At the r2SCAN+rVV10 level, MoRuBe (No. 46) shows a bulk modulus of 269 GPa.
At the GGA-PBEsol level, Mg₅Au₄Bi (No. 123) shows a shear modulus G of 19 GPa and a Young's modulus of 52 GPa.
According to r2SCAN+rVV10, C₄N₆ (No. 64) has a bulk modulus of 12 GPa.
According to Boltzmann equation in r2SCAN, with O's mass set to 8, cubic CdO2 (Pa-3) (temperature: 300, mass of: O, mass: 8.0) has an orientation-averaged phonon thermal conductivity at 300 K from the Boltzmann transport equation using r²SCAN and a modified mass for one element of 12.95 W/mK, a maximum directional κL at 300 K from the r2SCAN phonon Boltzmann transport equation with one element's mass modified of 12.95 W/mK, a κ_lat along the lowest-conductivity axis (T = 300 K, BTE, r²SCAN, mass of one atomic species changed) of 12.95 W/mK, a r2SCAN-BTE phonon thermal conductivity anisotropy factor (highest/lowest direction) at 300 K after changing the atomic mass of one element of 1.00, an orientationally averaged lattice thermal conductivity κl at 300 K with monoisotopic elements and mass substitution on one species (Peierls–Boltzmann equation, r2SCAN) of 13.32 W/mK and a mean fractional linewidth ⟨Γ/ω⟩ at T = 300 K from the phonon BTE (r2SCAN, one element assigned a different mass) of 2.21 %.
According to r²SCAN, ZnMoO4 (P-1) has a computed Kane energy EP of the lowest direct interband transition of 0.06 eV.
At the r²SCAN level, rocksalt CaPo shows a κph,a (300 K, r2SCAN BTE) of 8.06 W/mK, a lattice thermal conductivity along the b axis at 300 K (BTE, r2SCAN) of 8.06 W/mK, a lattice thermal conductivity κL in the c direction at 300 K from the phonon BTE with the r2SCAN functional of 8.06 W/mK, a r2SCAN BTE mean free path Λ50 at 50% thermal conductivity accumulation at 300 K of 72.1 nm, an isotropic average of the lattice thermal conductivity tensor at 300 K without isotopic disorder (phonon Boltzmann equation, r2SCAN meta-GGA) of 8.08 W/mK and a four-phonon contribution to the total scattering rate of heat-carrying phonons at 300 K (BTE, r2SCAN) of 19.6 %.
According to r2SCAN+rVV10, from the optical spectrum, In5Bi3 (I4/mcm) has a Drude plasma frequency of 4.21 eV.
At the HSE level, CdP₄ (No. 14) shows a lattice thermal conductivity along the most conductive direction at 300 K from the Boltzmann transport equation with HSE06 of 1.44 W/mK.
According to r²SCAN, Zn₃Hf₂O₇ (No. 36) has a largest eigenvalue of κ_lat (r2SCAN, phonon BTE, T = 300 K) of 3.47 W/mK.
At the phonons alone in r2SCAN, at 300 K level, Nd₃Cu₄Si₄ (No. 71) shows an electron MFP at 300 K from r²SCAN of 7.2 nm.
At the r²SCAN level, Ra₂IrO₅(001) surface (No. 62) shows a surface energy of 0.40 J/m².
According to r²SCAN, Ca₄ZnO₅ (No. 79) has a volume of 13.0 Å³ per atom.
At the r²SCAN level, La₃In₅O₁₂(100) surface (No. 6) shows a surface energy of 1.14 J/m².
According to r²SCAN, Hf₃MoZn₂(202̄1) surface (No. 164) has a surface energy of 2.24 J/m².
At the r2SCANh level, Sc₄As₂O₉ (No. 1) shows a net magnetization of 0.00 μB per atom.
At the TASK level, Cu2MgSiSe4 (Pmn21) shows a computed min. direct gap minus Eg (TASK mGGA) of 0.00 eV.
At the Boltzmann equation in r2SCAN level, Gd₂Si₂O₇ (No. 14) (remark: without scattering by spins) shows a lowest directional κL at 300 K (r2SCAN) of 2.30 W/mK.
According to r²SCAN, Cs₂VF₅ (No. 123) has a net magnetization of 0.00 μB per atom.
According to Boltzmann equation in PET-MAD, on a structure that the potential relaxed and DFT didn't, ZnSO₄ (No. 63) (temperature: 300) has an off-diagonal share of the lattice thermal conductivity at 300 K in an MLIP-based BTE calculation of 11.36 %, a four-phonon scattering fraction for heat-carrying phonons at 300 K (BTE, MLIP) of 13.1 %, a thermal-conductivity-weighted median phonon mean free path at 300 K from the BTE with a machine-learning interatomic potential of 8.3 nm, a 300 K lattice thermal conductivity (LTC) along a from the Peierls–Boltzmann equation using a machine-learned potential of 3.48 W/mK, a b-axis lattice thermal conductivity at 300 K (machine-learned interatomic potential, phonon BTE) of 2.90 W/mK and a lattice thermal conductivity along [001] at 300 K obtained by solving the BTE with MLIP force constants of 2.15 W/mK.
According to HSE, BaDy₂S₄ (No. 141) has an E_f of -2.28 eV per atom.
At the r2SCAN with the gap of HSE06, with independent particles level, Zn2VO4 (Imma) shows a film extinction coefficient at 193 nm of 0.61 and a n (film, λ = 193 nm) of 2.16.
According to HSE, Bi₃AsSe₃ (No. 11) has a computed lowest direct bandgap of 0.89 eV, a computed band gap with SOC of 0.32 eV, a density of 7.20 g/cc and an energy above the convex hull of competing phases of 46 meV per atom.
At the r²SCAN level, thortveitite (Sc₂Si₂O₇) shows a κph,a (300 K, r2SCAN BTE) of 9.82 W/mK, a lattice thermal conductivity along the b axis at 300 K (BTE, r2SCAN) of 8.97 W/mK, a lattice thermal conductivity κL in the c direction at 300 K from the phonon BTE with the r2SCAN functional of 9.84 W/mK, a r2SCAN BTE mean free path Λ50 at 50% thermal conductivity accumulation at 300 K of 36.7 nm, an isotropic average of the lattice thermal conductivity tensor at 300 K without isotopic disorder (phonon Boltzmann equation, r2SCAN meta-GGA) of 9.56 W/mK and a four-phonon contribution to the total scattering rate of heat-carrying phonons at 300 K (BTE, r2SCAN) of 16.0 %. As measured, it has a thermal conductivity of 9.3 W/(m K) (polycrystal, 295 K, steady-state thermoreflectance).
According to r²SCAN, CaGeO3 (I41/a) has a bulk modulus of 129 GPa. As measured, CaGeO3 (I41/a) has a bulk modulus of 124 GPa (garnet).